| Formula | Space group | Case | measured | Method | Remark | Result |
|---|---|---|---|---|---|---|
| In3Al2P4As | Imm2 | - | - | r2SCAN | - | cell length a 4.071 angstrom; lattice constant b 4.082 angstrom; c-axis length 28.87 angstrom; volumetric mass density 4.133 g/cm^3; average nearest-neighbour interatomic distance 2.464 angstrom |
| cubic BaMoO3 | - | +0.5% axial strain in the [001] direction | - | r2SCAN | - | D(E) averaged from about 0.2 eV below to about 0.2 eV above E_F 0.383 states/eV per atom; E(ε) − E(0) 0.118 meV per atom; uniaxial stress (tension positive) 0.775 GPa |
| La6N4SO | C2/m | - | - | r2SCAN | - | calculated bandgap 0.00 eV |
| PbSiO4 | I-4 | - | - | r2SCAN | - | formation energy per atom -1.80 eV per atom |
| KZnP | P6_3/mmc | - | - | PBEsol | doubtful: two programs disagree under PBEsol | directionally averaged lattice thermal conductivity κ_L at room temperature 6.127 W/(m K); lattice contribution to the thermal conductivity normal to the c axis at room temperature 8.027 W/(m K); average κ_L at room temperature (isotopically pure) 6.409 W/(m K) |
| ScZrRu2 | P4/mmm | - | - | MACE-MPA-0 (machine-learned potential) | - | min. optical phonon freq. at Γ (imag. as negative) 122.0 cm⁻¹ |
| NaLiTe | P4_2/mmc | - | - | PET-MAD-S 1.6 (machine-learned potential) | - | bulk modulus K 24 GPa |
| Sc2Co | I4/mcm | - | formation enthalpy -0.2767 eV/atom (powder, direct synthesis calorimetry) | BLYP | - | formation energy per atom -0.34 eV per atom |